First-principles data

| Crystal | Space group | System | Method | Result | expt. |
|---|---|---|---|---|---|
| tetragonal Ge3Mo5 | I4/mcm | - | DFT (r2SCAN) | a-axis lattice constant 9.847 Å; lattice constant c 4.958 Å; density 9.638 g/cm^3; average nearest-neighbour interatomic distance 2.555 Å; minimum first-shell coordination distance d_min of Ge 2.479 Å; longest Ge bond length in the first coordination shell 2.820 Å | a = 9.845, c = 4.965 Å (single crystal, single-crystal diffraction) |
| orthorhombic CaEuFe4Si4 | Cmmm | -1% biaxial strain in the (010) plane | DFT (PBEsol) | a-axis lattice constant 5.474 Å; cell length b 9.914 Å; lattice constant c 5.470 Å; density 5.905 g/cm^3; average nearest-neighbour interatomic distance 2.411 Å; minimum first-shell coordination distance d_min of Fe 2.256 Å | - |
| orthorhombic Fe2MnNi7Pd2 | Pmm2 | -1.5% biaxial strain in the (001) plane | DFT (PBEsol) | a-axis lattice constant 3.528 Å; cell length b 3.542 Å; lattice constant c 10.89 Å; density 9.643 g/cm^3; average nearest-neighbour interatomic distance 2.480 Å; minimum first-shell coordination distance d_min of Pd 2.500 Å | - |
| trigonal Al4AsBi5Ga2 | P3m1 | -2% biaxial strain in the (11-20) plane | DFT (PBEsol) | a-axis lattice constant 4.364 Å; lattice constant c 21.12 Å; density 6.405 g/cm^3; average nearest-neighbour interatomic distance 2.640 Å; minimum first-shell coordination distance d_min of As 2.453 Å; longest As bond length in the first coordination shell 2.622 Å | - |
| triclinic C14H14Cl2N2OZn | P-1 | at 2 GPa | r²SCAN+D3(BJ) | a-axis lattice constant 7.087 Å; cell length b 8.796 Å; lattice constant c 10.37 Å; density 1.890 g/cm^3; average nearest-neighbour interatomic distance 1.230 Å; minimum first-shell coordination distance d_min of O 1.326 Å | C14H14Cl2N2OZn (P-1): a = 7.981, b = 16.462, c = 19.508 Å (single crystal, 293 K, single-crystal X-ray diffraction, on the paper's own axes) |
| orthorhombic Ag2CuSbSe4 | Fmm2 | - | DFT (PBEsol) | a-axis lattice constant 8.101 Å; cell length b 8.117 Å; lattice constant c 12.16 Å; density 5.955 g/cm^3; average nearest-neighbour interatomic distance 2.459 Å | - |
| In2B4PSb5 | P3m1 | +1.5% biaxial strain in the (0001) plane | r²SCAN+rVV10 | a-axis lattice constant 3.535 Å; lattice constant c 24.39 Å; density 5.741 g/cm^3; average nearest-neighbour interatomic distance 2.314 Å; minimum first-shell coordination distance d_min of B 2.109 Å; longest B bond length in the first coordination shell 2.354 Å | - |
| Ba2BiSbO6 | R-3 | -1% biaxial strain in the (0001) plane | hybrid DFT (HSE06) | a-axis lattice constant 6.007 Å; lattice constant c 14.86 Å; density 7.527 g/cm^3; average nearest-neighbour interatomic distance 2.172 Å; minimum first-shell coordination distance d_min of Ba 2.734 Å; longest Ba bond length in the first coordination shell 2.734 Å | unstrained Ba2BiSbO6 (R-3): a = 6.057, c = 14.781 Å (diffraction) |